Computed values

Formula, Symmetry, System, Method, Remark, Result, experimental value
SnSi₄GeC₄, No. 8, -, optB88-vdW, doubtful: it includes the strain energy of another functional's geometry, energy of formation 0.2 eV per atom, -
Cs2AgCl, P4/mmm, -, PBEsol, without LO-TO splitting, top optical phonon 107 cm⁻¹, -
BGa₃P₃Sb, No. 156, -, PBEsol, without LO-TO splitting, top optical phonon 666 cm⁻¹, -
3R-MoTe₂, -, "(0001) biaxial strain, ε = +1.5%", PBEsol+DMFT, -, largest lasting moment of a d shell in the paramagnet 0.000 μB; largest instantaneous moment of a d shell 1.796 μB, -
tetragonal BaPbO₃, No. 140, -, PBE0, -, volume 15 Å³ per atom, BaPbO3 (C2/m): volume = 15.47 Å³/atom (diffraction)
GaN, No. 136, at 12 GPa, evGW@r2SCAN, -, calculated smallest direct gap 3.978 eV, "GaN (hexagonal, P63mc) at ambient pressure: band gap = 3.4 eV"
La2Co2RhNi, C2/m, -, HSE12s, doubtful: it relaxed to a cell whose proportions differ from the given one's by over 8%, calculated band gap 0.0 eV, -
AlCu, No. 191, uniaxially strained by -2.4% along [1-100], PBEsol, "doubtful: the k-mesh, or the interpolation on it, may be too coarse; without LO-TO splitting", top optical phonon 361 cm⁻¹, -
Mg₂SeTe, No. 156, shear strain of +6.75% between the [0001] and [1-100] directions, mTASK, -, calculated smallest direct gap 4.575 eV, -
Cs₂PtF₂Br₂, No. 25, -, HSE06, -, energy of formation -1.8 eV per atom, -
Al₂PN, No. 123, -, r2SCAN+rVV10, -, density of states within about 0.4 eV of the Fermi level 0.138 states/eV per atom, -
WO₃, No. 113, "(100) in-plane biaxial strain of -2.25%, no out-of-plane cell relaxation", r²SCAN, without LO-TO splitting, top optical phonon 1058 cm⁻¹, -